DFT results

With r2SCAN, we obtain for AlVHf [P4/nmm] (at the lattice parameters of HfVGa) a density of states within about 0.2 eV of the Fermi energy of 0.826 states/eV per atom, an unscreened plasma energy averaged over polarisation directions of 4.399 eV, a basal-plane Drude plasma energy ħω_p of 4.781 eV, a Drude plasma frequency for light polarized along c of 3.512 eV, a directionally averaged resistivity–mean free path product of 10.15 10⁻¹⁶ Ω m² and a basal-plane ρλ of 8.461 10⁻¹⁶ Ω m².
With PBEsol+D3(BJ), we obtain for AlInGa2N2As2 [Pm] (+4.5% biaxial strain in the (001) plane) a density of states within about 0.2 eV of the Fermi energy of 0.025 states/eV per atom.
Calculations on NbMoS3Se [P3m1] (+0.75% uniaxial strain along [11-20]) with rVV10 yield a density of states within about 0.2 eV of the Fermi energy of 0.528 states/eV per atom, a strain-induced change in total energy of 0.532 meV/atom and a σ (uniaxial, tension positive) of 1.102 GPa.
Calculations on Au₃MgB [Amm2] with SCAN yield a density of states within about 0.2 eV of the Fermi energy of 0.320 states/eV per atom.
With r2SCAN+D3(BJ), we obtain for AlW₂C [P6₃/mmc] (-2.25% (101̄0) biaxial strain, out-of-plane dimension fixed) a density of states within about 0.2 eV of the Fermi energy of 0.593 states/eV per atom, a strain-induced change in total energy of 25.44 meV/atom and an average of the two in-plane principal stresses (tension taken as positive) of -14.89 GPa.
Calculations on NbTa₂AsP₂ [Amm2] ([001] axis strained uniaxially by -2%) with rev-vdW-DF2 yield a density of states within about 0.2 eV of the Fermi energy of 0.163 states/eV per atom, a strain-induced change in total energy of 4.266 meV/atom and a σ (uniaxial, tension positive) of -4.112 GPa.
Calculations on GaPdPt₂ [P4/mmm] with AM05 yield a density of states within about 0.2 eV of the Fermi energy of 0.508 states/eV per atom and a Fermi velocity averaged over the Fermi surface of 6.376 10⁵ m/s.
With HSE06, we obtain for ZrTiPbN2 [Cmcm] (on the lattice of ZrTiPbO2) a density of states within about 0.2 eV of the Fermi energy of 0.258 states/eV per atom.
With LDA, we obtain for Rh₂WMg [P4/mmm] a density of states within about 0.2 eV of the Fermi energy of 0.642 states/eV per atom and a Fermi velocity averaged over the Fermi surface of 5.150 10⁵ m/s.
Calculations on W₃V₂N₅ [P6̄m2] with optB88-vdW yield a density of states within about 0.2 eV of the Fermi energy of 0.448 states/eV per atom.
Calculations on Cu₃Au [Pmm2] (at the lattice parameters of AuAg₃) with PBEsol yield a density of states within about 0.2 eV of the Fermi energy of 0.322 states/eV per atom, a Fermi velocity averaged over the Fermi surface of 9.057 10⁵ m/s, an unscreened plasma energy averaged over polarisation directions of 7.088 eV and a directionally averaged resistivity–mean free path product of 9.713 10⁻¹⁶ Ω m².
Calculations on VAgGe [P4/nmm] with optPBE-vdW yield a density of states within about 0.2 eV of the Fermi energy of 0.960 states/eV per atom.
With HSE06, we obtain for lutetium nickel borocarbide [I4/mmm] ([001] axis strained uniaxially by +1.5%) a density of states within about 0.2 eV of the Fermi energy of 0.416 states/eV per atom, a strain-induced change in total energy of 1.281 meV/atom and a σ (uniaxial, tension positive) of 3.272 GPa.
Calculations on Zr2VN [Immm] with optB88-vdW yield a density of states within about 0.2 eV of the Fermi energy of 0.929 states/eV per atom and a Fermi velocity averaged over the Fermi surface of 2.267 10⁵ m/s.
Calculations on Cu₈Ag [I4/mmm] (+2.4% (001) biaxial strain, out-of-plane dimension fixed) with PBEsol (remark: doubtful: the k-mesh, or the interpolation on it, may be too coarse) yield a density of states within about 0.2 eV of the Fermi energy of 0.308 states/eV per atom.
With r2SCAN, we obtain for GaZnScCa [F4̄3m] a density of states within about 0.2 eV of the Fermi energy of 0.463 states/eV per atom, a Fermi velocity averaged over the Fermi surface of 4.902 10⁵ m/s, an unscreened plasma energy averaged over polarisation directions of 4.142 eV and a directionally averaged resistivity–mean free path product of 17.25 10⁻¹⁶ Ω m².
With PBEsol, we obtain for PtAu [P63/mmc] a density of states within about 0.2 eV of the Fermi energy of 0.586 states/eV per atom, a Fermi velocity averaged over the Fermi surface of 6.292 10⁵ m/s, an unscreened plasma energy averaged over polarisation directions of 6.654 eV, a basal-plane Drude plasma energy ħω_p of 7.097 eV, a Drude plasma frequency for light polarized along c of 5.663 eV and a directionally averaged resistivity–mean free path product of 8.484 10⁻¹⁶ Ω m².
Calculations on gallium monophosphide [Fm3̄m] (at the lattice parameters of InP) with WC+SOC yield a density of states within about 0.2 eV of the Fermi energy of 0.682 states/eV per atom and a Fermi velocity averaged over the Fermi surface of 7.350 10⁵ m/s.
With LDA, we obtain for CuLa₂Ge [Fm3̄m] a density of states within about 0.2 eV of the Fermi energy of 0.834 states/eV per atom and a Fermi velocity averaged over the Fermi surface of 3.128 10⁵ m/s.
Calculations on InAgAuMg [F4̄3m] (at the lattice parameters of MgIrAgIn) with LDA yield a density of states within about 0.2 eV of the Fermi energy of 0.214 states/eV per atom and a Fermi velocity averaged over the Fermi surface of 13.57 10⁵ m/s.
Calculations on LaZnGa3 [I4mm] with rVV10 yield a density of states within about 0.2 eV of the Fermi energy of 0.277 states/eV per atom.
With TM, we obtain for La₂CaGeN [P4/mmm] a density of states within about 0.2 eV of the Fermi energy of 0.450 states/eV per atom.
Calculations on AlPd [Pm3̄m] (at the lattice parameters of PdCu) with HSE06 yield a density of states within about 0.2 eV of the Fermi energy of 0.231 states/eV per atom and a Fermi velocity averaged over the Fermi surface of 13.82 10⁵ m/s.
With PBEsol, we obtain for NbHfSi₂C₄ [P3m1] (-2.25% (0001) biaxial strain, out-of-plane dimension fixed) a density of states within about 0.2 eV of the Fermi energy of 0.384 states/eV per atom, a strain-induced change in total energy of 17.65 meV/atom and an average of the two in-plane principal stresses (tension taken as positive) of -10.51 GPa.
Calculations on PtPdNa₄H₄ [Cmmm] with PBEsol yield a density of states within about 0.2 eV of the Fermi energy of 0.071 states/eV per atom, a Hill shear modulus of 16.14 GPa, an isotropic Young's modulus in the Voigt–Reuss–Hill (VRH) scheme of 41.09 GPa, a VRH Poisson's ratio of 0.273, a speed of sound (longitudinal, polycrystalline) of 3.310 km/s and a transverse wave speed c_T in a polycrystalline solid of 1.850 km/s.
With mBEEF, we obtain for Nb₄Ta₃ [I4/mmm] a density of states within about 0.2 eV of the Fermi energy of 1.502 states/eV per atom.
With PBEsol+D3(BJ), we obtain for Si₄C₃Ge [P4̄3m] (-3% (001) biaxial strain) (remark: doubtful: the k-mesh, or the interpolation on it, may be too coarse) a density of states within about 0.2 eV of the Fermi energy of 0.175 states/eV per atom.
With HISS, we obtain for BAlNAs [R3m] a density of states within about 0.2 eV of the Fermi energy of 0.132 states/eV per atom.
In the lab, unstrained GaFe3 (Fm-3m) shows an ordered moment of 2.5 μB (for Fe). Calculations on L12 GaFe₃ (+1% (001) biaxial strain) with r2SCAN yield a density of states within about 0.2 eV of the Fermi energy of 0.394 states/eV per atom, a Fermi velocity averaged over the Fermi surface of 3.651 10⁵ m/s, a spin polarization around the Fermi energy of -39.51 %, a max. atomic spin moment m_s of 2.600 μB, a strain-induced change in total energy of 0.555 meV/atom and an average of the two in-plane principal stresses (tension taken as positive) of 0.607 GPa.
With r2SCAN, we obtain for VNbTiN₃ [Cm] a density of states within about 0.2 eV of the Fermi energy of 0.573 states/eV per atom, an unscreened plasma energy averaged over polarisation directions of 2.972 eV and a directionally averaged resistivity–mean free path product of 14.32 10⁻¹⁶ Ω m².
Calculations on Zn₂CuTi₃ [P4/mmm] with WC yield a density of states within about 0.2 eV of the Fermi energy of 1.264 states/eV per atom and a max. atomic spin moment m_s of 0.001 μB.
Calculations on RhV [P2/m] (+2% (001) biaxial strain, out-of-plane dimension fixed) with PBEsol yield a density of states within about 0.2 eV of the Fermi energy of 0.784 states/eV per atom, a strain-induced change in total energy of 18.68 meV/atom and an average of the two in-plane principal stresses (tension taken as positive) of 10.65 GPa.